Computed values

crystal, symmetry, system, theory, result, experiment
LaIrSi3, I4mm, -, MACE-MPA-0 (machine-learned potential), volume per atom 18.3 Å3/atom, volume = 18.04 Å³/atom (diffraction)
InAl3N4, P3m1, "(11-20) slab, 8.0 Å thick", DFT-PBEsol, theoretical minimum direct band gap 1.421 eV, -